CeCu2In (Fm-3m) by DFT-r2SCAN -> volume 19 Å³/atom [lab value: volume = 19.57 Å³/atom (diffraction)]
tetragonal ordered HgGe₀.₅Si₀.₅P₂ (#82) by derived from AMSET without the carriers' screening of phonons (r2SCAN's bands fitted to HSE06's, with spin-orbit coupling), and from the phonons' Boltzmann equation (r2SCAN) -> peak figure of merit with holes at 900 K for the lattice scaled from 300 K 1.91
orthorhombic Ti₄V₃Mn₅ (100) (#38) by DFT-r2SCAN -> surface energy 2.6 J/m2
tetragonal La₂Zr₂O₅S₂ (#139) by r2SCAN with independent particles and HSE06's gap, at long wavelengths -> long-wave birefringence by independent particles 0.009, long-wave refractive index by independent particles 2.20
tetragonal ScNi₄As₂ (#136) by phonons alone in r2SCAN, at 300 K -> mean free path of electrons at 300 K in r2SCAN, with any correction for spin-orbit coupling 5.3 nm, phonon-limited resistivity at 300 K in r2SCAN, with any correction for spin-orbit coupling 36.06 μΩ cm
tetragonal AgAlSnSe₄ (#82) by DFT-r2SCAN -> lattice thermal conductivity along a at 300 K by the Boltzmann equation in r2SCAN 1.96 W/(m K), lattice thermal conductivity along b at 300 K by the Boltzmann equation in r2SCAN 1.96 W/(m K), lattice thermal conductivity along c at 300 K by the Boltzmann equation in r2SCAN 2.13 W/(m K), free path beyond which half of the heat is carried at 300 K by the Boltzmann equation in r2SCAN 72.2 nm, mean lattice thermal conductivity with one isotope of each element at 300 K by the Boltzmann equation in r2SCAN 2.03 W/(m K), share of the heat-carrying phonons' scattering that is by four-phonon collisions at 300 K by the Boltzmann equation in r2SCAN 19.4 %
monoclinic Ca₂Al₃Ge (#8) by DFT-r2SCAN -> width of the hyperbolic range of photon energy 0.00 eV, chroma C* 7, lightness L* 77, redness a* -1, yellowness b* -7, least plasma energy over polarisations 2.98 eV
monoclinic GeSi₂S₆ (#15) by Boltzmann equation in r2SCAN+rVV10 -> share of the lattice thermal conductivity that is tunnelling between modes at 300 K by the Boltzmann equation in r2SCAN 6.05 %, ratio of the best direction's lattice thermal conductivity to the worst's at 300 K by the Boltzmann equation in r2SCAN 1.34, lattice thermal conductivity in its worst direction at 300 K by the Boltzmann equation in r2SCAN 3.14 W/(m K), mean width of the phonons, as a share of their frequency, at 300 K by the Boltzmann equation in r2SCAN 1.22 %, mean lattice thermal conductivity at 300 K by the Boltzmann equation in r2SCAN 3.59 W/(m K)